First-principles data

[r2SCAN meta-GGA] Au3Mg4 (Immm, orthorhombic), keeping the Au3Ag4 lattice: theoretical VBM–CBM gap = 0.00 eV
[r2SCAN meta-GGA] CaZnSiGeN4 (I-4), +2% biaxial strain in the (001) plane, other dimensions held: theoretical VBM–CBM gap = 2.40 eV
[r2SCAN meta-GGA] delafossite CuGaO2 (R-3m): theoretical VBM–CBM gap = 1.27 eV [measured: band gap 2.55 eV (powder, optical absorption)]
[HSE12] rocksalt SnTe (Fm-3m, cubic), -2.4% [001] uniaxial strain: theoretical VBM–CBM gap = 0.19 eV [measured: unstrained SnTe (NaCl type, Fm-3m): band gap 0.18 eV (at L)]